ordered Cd0.5Zn0.5Se [P3m1] by PBE+D4 → volume 25.6 Å³/atom
InAl3O6 [R-3] by DFT-PBEsol → volume 9.6 Å³/atom
In2Al3PAs4 [Cm] by HSE06@PBE → theoretical smallest direct gap 1.776 eV
GeBi2SeTe3, freestanding sheet by rSCAN (remark: doubtful) → electron affinity 5.07 eV
SrCd2Si2 [P-3m1], at the lattice parameters of SrAl2Si2 by PW91 → theoretical band gap 0.00 eV
Pb4SSeTe2 [C2/m], [100] axis strained uniaxially by -0.75% by DFT (LDA) (remark: doubtful) → mean electron mass 0.11 m_e
Ta5TiN3 [Cm] by DFT-PBE → volume 13.3 Å³/atom
CuGaAsBr [I212121] by DFT (LDA) → energy of formation -0.28 eV/atom
ordered Ga0.5Al0.5P [Cm], [010] axis strained uniaxially by +1.2% by PBEsol+D3 (remark: doubtful) → mean electron mass 0.32 m_e
CdI2-type magnesium diiodide by HSE06@PBE → theoretical band gap 4.43 eV
rutile GeO2 [P42/mnm], +2.25% biaxial strain in the (110) plane by HSE06@PBE → theoretical band gap 2.36 eV; vs measured: unstrained GeO2 (rutile, P42/mnm): optical gap = 5.35 eV (direct-allowed transition)
rutile tin(IV) oxide [P42/mnm] by DFT (r2SCAN) → volume 12.1 Å³/atom; vs measured: volume = 11.97 Å³/atom (diffraction)